PBEsol run on tungsten trioxide (Pbca) (remark: doubtful: it includes the strain energy of another functional's geometry) finished: formation energy from the elements = -2.20 eV per atom [experimental value: WO3 (P21/c): formation enthalpy = -842.9 kJ/mol]
PBE run on GaScN2 (P3m1), biaxially strained by +3% in the (11-20) plane, cell otherwise fixed finished: effective mass of electrons = 0.19 m₀
PBEsol run on MoW2O9 (Cmmm), -4.5% biaxial strain parallel to (010) finished: V/N = 13.9 A^3/atom
PBEsol run on CoBrCl, sheet, +0.5% biaxial strain in its plane finished: lowest ω_opt(Γ) (< 0 if imaginary) = -57.85 cm⁻¹